Crystal & Space group & System & Method & Computed energy gap [eV] & measured \\
\hline
Ga5P4As & I-4m2 & (100) surface, 7.8 Å film & DFT (r2SCAN) & 1.4 & bulk Ga5P4As (alloy, F-43m): band gap 2.2 eV (300 K) \\